Simulation summary

Al3In in No. 139 / DFT (PBEsol) / mean atomic volume 19 A^3/atom
Ba3ZrHf2O9 in No. 123, -0.5% (001) biaxial strain / DFT (PBE) / conduction-band effective mass 0.50 m_e
GaAl3B2N6 in No. 156 / PET-MAD-S 1.6 (machine-learned potential) / ΔE_f -1.1 eV/atom
Mg3Zn2O5 in R-3m, at 4 GPa / DFT (PBE) / conduction-band effective mass 0.32 m_e
BAlAs2 in P3m1 / DFT (PBE) / calculated density 4.178 g/cm³ / mean nearest-neighbour distance 2.203 Å / unit-cell parameter a 3.702 Å / lattice parameter c 6.285 Å / avg. NN distance at the B site (4 neighbors) 2.204 Å
As2S3, free-standing 2D crystal, keeping the As2Se3 lattice / DFT-LDA / ionisation energy 5.8 eV
Pt2AgZn in No. 123 / DFT-LDA / DOS near E_F (about ±0.2 eV) 0.332 states/eV per atom / Fermi velocity averaged over the Fermi surface 9.263 10⁵ m/s
Ba2ZrFeO6 in Fm-3m, at 12 GPa / DFT (PBEsol) / net magnetic moment μ 0.2 μ_B/atom
GaS in R3m / r2SCAN+D4 / mean atomic volume 22 A^3/atom; vs measured: GaS (P63/mmc): volume = 21.57 Å³/atom (diffraction)
Sb3AsSe3 in No. 160, -1.2% strain applied along the [1-100] axis / r2SCAN+rVV10 / mean atomic volume 31 A^3/atom
GeZn5O6 in No. 156 / DFT (PBE) / conduction-band effective mass 0.20 m_e
Li5PS4Cl2 in No. 38 / rev-vdW-DF2 / harmonic average of the effective mass of holes over crystal directions 1.395 m_e
CrI3, free-standing 2D crystal / DFT-LDA / max. atomic spin moment m_s 2.820 Bohr magnetons
GaSb3STe2Se3 in No. 8 / PBE+D3(BJ) / avg. NN distance at the Ga site (5 neighbors) 2.664 Å
Pb2Zr2N3Br3 in No. 25 / DFT (PBE) / calculated E_gap 0.0 eV
layered perovskite Sr2MoO4, -1.6% (100) biaxial strain / DFT (PBEsol) / mean atomic volume 13 A^3/atom